Calculated properties

HfIn2SiO7 (No. 8), +1.6% uniaxial strain along [001], other dimensions held by DFT-HSE06 -> computed smallest direct gap 4.434 eV, energy relative to the unstrained cell 1.511 meV/atom, uniaxial stress, positive in tension 2.682 GPa
CdCN2 (No. 166), +1.2% shear strain between [11-20] and [0001] by GLLB-SC -> computed smallest direct gap 3.975 eV
Ag2SiO3 (No. 19), -0.75% biaxial strain in the (001) plane by DFT-HSE06 -> computed smallest direct gap 2.024 eV
C5H4N2O2 (No. 11), at 4 GPa by DD-r2SCANH -> computed smallest direct gap 5.667 eV
K2LiAg3V2O8 (P-4), -2% biaxial strain in the (001) plane by GW (G0W0@r2SCAN) -> computed smallest direct gap 3.449 eV
ordered Cs0.5K0.25Rb0.25Mg0.5Cd0.5Sb (No. 42), +1.2% uniaxial strain along [100] by DFT-PBEsol -> computed smallest direct gap 0.309 eV
InCaCl3 (No. 160) by DFT-HSE06 -> computed smallest direct gap 4.740 eV, shear modulus (Hill average) 10.14 GPa, Young's modulus (Hill average) 26.13 GPa, elastic constant C11 35.64 GPa, elastic constant C12 14.43 GPa, elastic constant C13 14.84 GPa
MgCaGe2P4 (No. 82), on the lattice of CaMgSi2P4 by DFT-r2SCAN -> computed smallest direct gap 1.168 eV
CdCa3O4 (No. 47) by GW (G0W0@r2SCAN) -> computed smallest direct gap 4.457 eV, median energy of the optical transitions 10.33 eV
C6H8P2 (No. 14) by HSE06+D3 -> computed smallest direct gap 2.050 eV, hole mass (harmonic mean over directions) 0.655 m_e
HfP2O6F2 (No. 164) by DD-RSH-CAM -> computed smallest direct gap 9.358 eV
Be5Hg3S7Se (No. 156), +0.8% biaxial strain in the (10-10) plane by DFT-HSE06 -> computed smallest direct gap 1.230 eV, energy relative to the unstrained cell 1.351 meV/atom, mean in-plane stress, positive in tension 1.259 GPa
C5N4 (No. 161), at 1 GPa by HSE06+D3 -> computed smallest direct gap 7.419 eV
ordered ZnSe0.125Te0.875 (No. 25) by DFT-HSE06 -> computed smallest direct gap 1.996 eV, median energy of the optical transitions 5.435 eV
Sc2VPO8 (Amm2) by DFT-HSE06 -> computed smallest direct gap 4.778 eV; vs observed: ScV0.5P0.5O4 (alloy, I41/amd): band gap = 3.46 eV (295 K, diffuse reflectance)
ordered In0.2Ga0.8As0.2P0.2Sb0.6 (No. 1) by MGGAC -> computed smallest direct gap 1.200 eV
Y2H2FBr3 (P3m1), on the lattice of Sc2H2FBr3 by MN12-SX -> computed smallest direct gap 4.618 eV
AlTlO2 (No. 46) by r2SCANh -> computed smallest direct gap 3.830 eV
Zr3Pb4O10 (No. 139) by optB88-vdW -> computed smallest direct gap 2.200 eV
Cd2PbSSe2 (No. 156) by DFT-HSE06 -> computed smallest direct gap 1.649 eV
K2GeI6 (No. 87) by DFT-HSE06 -> computed smallest direct gap 0.982 eV
BN (No. 187), +2% uniaxial strain along [1-100] by DFT-HSE06 -> computed smallest direct gap 5.769 eV; vs observed: BN (hexagonal layered, P63/mmc): smallest direct gap = 6.36 eV (film, 300 K, photocurrent excitation spectroscopy)
Al2CaAs2 (No. 166) by r2SCAN-L -> computed smallest direct gap 1.345 eV
Al8PAs3Sb4 (C2), +0.75% uniaxial strain along [010] by DFT-r2SCAN -> computed smallest direct gap 1.594 eV
MgPb2SbP (No. 36) by mBEEF -> computed smallest direct gap 0.557 eV
γ-TeO2 (P212121), -2% uniaxial strain along [001] by DFT-HSE06 -> computed smallest direct gap 4.520 eV, median energy of the optical transitions 8.214 eV, energy relative to the unstrained cell 0.902 meV/atom, uniaxial stress, positive in tension -0.850 GPa; vs observed: unstrained TeO2 (alpha-TeO2 (paratellurite), P41212): smallest direct gap = 3.79 eV (powder, diffuse reflectance spectroscopy)
WZnPb2O6 (No. 225), on the lattice of Ba2ZnWO6 by DFT (LDA) -> computed smallest direct gap 2.628 eV
PbCa2 (No. 62) by DFT-HSE06 -> computed smallest direct gap 0.367 eV; vs observed: band gap = 0.46 eV (temperature dependence of resistivity)
Sr2La2ZnW2O12 (R-3), on the lattice of Ba2La2ZnW2O12 by DFT-HSE06 -> computed smallest direct gap 4.729 eV
AsOF (No. 92) by DFT-r2SCAN -> computed smallest direct gap 2.784 eV
Ta3NaK2O9 (No. 164) by DFT-PBEsol -> computed smallest direct gap 2.392 eV
OsNaCsO4 (No. 82), +1% uniaxial strain along [001] by GLLB-SC -> computed smallest direct gap 2.228 eV